Simulation summary

B₆N₅Sb (R32) by GFN1-xTB (tight binding) (remark: doubtful: it relaxed to a cell whose proportions differ from the given one's by over 8%) -> mean electron mass 1.06 electron masses
Al₃As₂Sb (P3m1) by DFT (PBE) -> computed band gap 0.57 eV
RbFeNb₂O₇ (Pmc2₁) by DFT (r2SCAN) -> net moment 0.00 μB per atom
Hf₂ZrNbO₈ (Amm2), +1.5% uniaxial strain along [100] by PET-OMat-S (machine-learned potential) -> energy relative to the unstrained cell 1.670 meV/atom, uniaxial stress, positive in tension 3.227 GPa
L12 PtNi3 (Pm-3m) by PW91 -> net moment 0.62 μB per atom [lab value: saturation moment per atom 0.415 μB (Cu3Au type, 0 K, ordered state)]
NaLiV2Se4 (P2/m), +0.75% uniaxial strain along [001] by MACE-MPA-0 (machine-learned potential) -> volume 20.5 Å³ per atom
ordered Zn₀.₅Cd₀.₅Se₀.₅Te₀.₅ (P3m1), -1% biaxial strain in the (11-20) plane by PBEsol+D3(BJ) -> computed smallest direct gap 0.246 eV
FeBi₂SnO₆ (Cm) by DFT (PBE) (remark: not the ground state) -> density of states within about 0.2 eV of the Fermi level 0.184 states/eV per atom, spin polarisation near the Fermi level -76.25 %, largest spin moment on one atom 3.276 μB
Ba₂HgCuO₄ (P4/mmm) by DFT (PBEsol) -> density 6.938 g/cm³, mean distance to the nearest neighbour 2.150 Å, lattice constant a 3.871 Å, lattice constant c 9.626 Å, mean distance from the Cu site to its 4 nearest neighbours 1.936 Å [lab value: a = 3.86, c = 9.5 Å (Hg-1201)]
ordered Ga₀.₅Al₀.₅N (P3m1), at 0.5 GPa by HSE06@PBE -> computed band gap 3.99 eV
ordered Mg₀.₂₅Zn₀.₇₅O (P3m1), -1.5% biaxial strain in the (0001) plane by rigid-ion Morse (force field) -> volume 11.6 Å³ per atom
rock-salt TaC by PW91 -> computed band gap 0.00 eV
TlAlSSe (R3m) by DFT (PBEsol) -> lowest optical phonon at the zone centre (negative if imaginary) 44.93 cm⁻¹
CdAl₂O₄ (I-4), at 4 GPa by HSE06@PBE -> computed smallest direct gap 4.927 eV
AgIn2Sn2 (I4/mmm), +2% uniaxial strain along [110], other dimensions held by DFT (LDA) -> density of states within about 0.2 eV of the Fermi level 0.411 states/eV per atom
SrTlMn₂F₇ (Imma) by PBE+U -> largest spin moment on one atom 4.680 μB
FeCo₂Pd (P4mm), +2.4% biaxial strain in the (110) plane by DFT (PBE) -> strain normal to the (110) plane -3.058 %
α-Hg₂MoO₄ (C2/c) by AM05 -> computed band gap 1.58 eV
CuAu-type Ga₀.₅In₀.₅P by DFT (PBEsol) -> volume 22.6 Å³ per atom
KPb2Br5 (I4/mcm) by DFT (PBE) -> hole mass (harmonic mean over directions) 1.491 m_e
Mo2SeTe3 (P3m1), +1.5% uniaxial strain along [11-20] by rev-vdW-DF2 -> mean transverse strain -0.321 %
Fe₉Si₄C₂ (I-42m) by DFT (PBE) -> largest spin moment on one atom 0.000 μB
IrCoNi₂Si₄ (Pm), +1.5% biaxial strain in the (001) plane by DFT (PBEsol) -> volume 12.6 Å³ per atom
CoAg (P-6m2), -1.2% uniaxial strain along [11-20] by DFT (PBEsol) -> net moment 0.84 μB per atom
GeSb2S4 (I-4m2), on the lattice of GeSb2Se4 by rev-vdW-DF2 -> computed band gap 0.00 eV
HfTa2Si6 (C222) by PET-OMAD-S (machine-learned potential) -> shear modulus (Hill average) 116.1 GPa, Young's modulus (Hill average) 281.7 GPa, Poisson's ratio (Hill average) 0.214, longitudinal speed of sound in a polycrystal 5.999 km/s, transverse speed of sound in a polycrystal 3.620 km/s, elastic Debye temperature 485.7 K
SrFeCO2 (P4/mmm) by DFT (r2SCAN) -> net moment 0.36 μB per atom
LiInPCl (P2/m), at 3 GPa by DFT (PBEsol) -> density 4.159 g/cm³, mean distance to the nearest neighbour 2.516 Å, mean distance from the Li site to its first shell of neighbours 2.549 Å
NbZrTi₂O₈ (Imm2) by LAK (remark: doubtful) -> density of states within about 0.4 eV of the Fermi level 0.282 states/eV per atom, spin polarisation near the Fermi level 73.51 %
Cs4BaBr6 (R-3c), +2.4% uniaxial strain along [11-20] by DFT (PBE) -> mean electron mass 0.39 electron masses
FePtPdNi (Pmmm) by DFT (PBEsol) -> lattice constant a 3.634 Å, lattice constant b 3.793 Å, lattice constant c 3.807 Å, density 13.16 g/cm³, mean distance to the nearest neighbour 2.626 Å
MgTiO₃ (R-3), on the lattice of CdTiO3 by DFT (PBEsol) (remark: without LO-TO splitting) -> top optical phonon 640 cm⁻¹ [lab value: unstrained MgTiO3 (R-3): highest zone-centre phonon 714 cm⁻¹ (powder, 293 K, Raman spectroscopy)]